Simulation summary

NbMoSe3Te [P3m1], -2% biaxial strain in the (0001) plane by HSE06+D3(BJ) → theoretical band gap 0.00 eV
orthorhombic In<sub>3</sub>Al [Cmmm] by r²SCAN+SOC (remark: doubtful) → average Fermi velocity 12.47 10⁵ m/s
orthorhombic SrZrSi<sub>2</sub>O<sub>7</sub> [Cmcm] by GGA-PBEsol → average volume per atom 13.0 Å^3/atom [lab value: SrZrSi2O7 (P21/c): volume 13.28 Å³/atom (295 K, diffraction)]
tetragonal Ag<sub>4</sub>Au<sub>2</sub>TaNbS<sub>8</sub> [P-4m2], biaxially strained by -3% in the (001) plane, cell otherwise fixed by GGA-PBEsol (remark: without LO-TO splitting) → top zone-centre optical mode 383 cm-1
C54 TiGe2 [Fddd], -0.5% biaxial strain in the (001) plane by r²SCAN → frequency of the lowest Γ-point optical mode (negative values denote imaginary frequencies) 98.99 cm-1
SrGa2S4 [I422] by r²SCAN+D3(BJ)-ATM → orientationally averaged effective hole mass (harmonic average) 0.857 m_0
tetragonal Sc<sub>2</sub>RhZn [P4/mmm] by r²SCAN → heat of formation -0.75 eV per atom
tetragonal Ba<sub>3</sub>Ti<sub>2</sub>Te<sub>6</sub> [I4/mmm] by MACE-MPA-0 (machine-learned potential) (remark: without LO-TO splitting) → top zone-centre optical mode 203 cm-1
orthorhombic Ti<sub>2</sub>MoAu [Ama2] by r²SCAN → heat of formation -0.29 eV per atom
cubic MgTiIrGa [F-43m], using the MgTiIrAl cell parameters by B3LYP → theoretical band gap 1.96 eV
tetragonal NiGaGe [P4/nmm] by GGA-PBEsol → bulk resistivity at room temperature 18.4 μΩ-cm
wurtzite CdSe [P63mc], -0.75% uniaxial strain along [11-20] by SOGGA → average volume per atom 27.9 Å^3/atom [lab value: unstrained CdSe (P63mc): volume 28.05 Å³/atom (diffraction)]
tetragonal La<sub>4</sub>Co<sub>3</sub>IrGe<sub>4</sub> [I-42m] by r²SCAN → net magnetization 0.19 μB/atom
MgGeS3 [R-3] by HSE → electron effective mass m* 0.52 m_0
tetragonal SrNb<sub>2</sub>Cu<sub>2</sub> [I4/mmm] by vdW-DF3-opt2 → heat of formation 0.28 eV per atom
ScHfAu4 [P4/mmm] by AM05 → DOS within ~0.2 eV of E<sub>F</sub> 0.277 states/eV per atom
triclinic Li<sub>2</sub>InGaSeTe<sub>3</sub> [P1], at 6 gigapascals by PET-OMat-S (machine-learned potential) → frequency of the lowest Γ-point optical mode (negative values denote imaginary frequencies) 32.46 cm-1
chalcostibite CuSbS2 [Pnma] by HISS → theoretical smallest direct gap 1.942 eV [lab value: smallest direct gap 1.6 eV (300 K, optical absorption)]
monoclinic ZnCd<sub>2</sub>C<sub>3</sub>N<sub>6</sub> [C2/m] by vdW-DF-cx (remark: doubtful) → orientationally averaged effective hole mass (harmonic average) 0.862 m_0
AgInCl4 [I-4], on the lattice of NaInCl4 by r²SCAN (remark: without LO-TO splitting) → top zone-centre optical mode 318 cm-1
tetragonal La<sub>3</sub>Au<sub>2</sub>Zn [P4/mmm] by GGA-PBEsol → average volume per atom 25.4 Å^3/atom
tetragonal CdGaSn<sub>2</sub> [P4/mmm] by optPBE-vdW → frequency of the lowest Γ-point optical mode (negative values denote imaginary frequencies) 32.73 cm-1
Mo2TaSi3 [Amm2] by r²SCAN → DOS within ~0.2 eV of E<sub>F</sub> 0.458 states/eV per atom
orthorhombic Sc<sub>2</sub>InYN<sub>4</sub> [Cmmm] by PET-OMAD-S (machine-learned potential) → average volume per atom 12.3 Å^3/atom
hexagonal Ru<sub>2</sub>W<sub>3</sub>C<sub>2</sub>N<sub>3</sub> [P-6m2] by r²SCAN → theoretical band gap 0.00 eV
rhombohedral Nb<sub>2</sub>W<sub>5</sub> [R-3m], (0001) in-plane biaxial strain of +0.5% by GGA-PBEsol (remark: without LO-TO splitting) → top zone-centre optical mode 244 cm-1
Zn2As2O7 [C2/m], on the lattice of Mn2As2O7 by GW (G₀W₀@r²SCAN) → theoretical smallest direct gap 4.569 eV
orthorhombic CoNiGe<sub>2</sub> [Pmc2<sub>1</sub>] by r²SCAN+rVV10 → average volume per atom 12.9 Å^3/atom
CN2OS2 [P212121], at 4 GPa by PBEsol+D3 → average volume per atom 13.3 Å^3/atom
Sr2NbO4 [I4/mmm], at 5 GPa by PBEsol+DMFT → largest long-lived d-shell local moment in the paramagnetic state 0.348 μ_B, maximum instantaneous local moment of a d shell 1.489 μ_B, mass enhancement m*/m 1.376
monoclinic Ba<sub>2</sub>V<sub>3</sub>O<sub>9</sub> [P2<sub>1</sub>], (001) in-plane biaxial strain of +0.5% by r²SCAN → average volume per atom 15.0 Å^3/atom [lab value: unstrained Ba2V3O9 (P21): volume 14.70 Å³/atom (diffraction)]
tetragonal Fe<sub>7</sub>NiN<sub>2</sub> [I4/mmm] by r²SCAN (remark: doubtful: two programs disagree under PBEsol) → unit cell dimension a 5.404 Å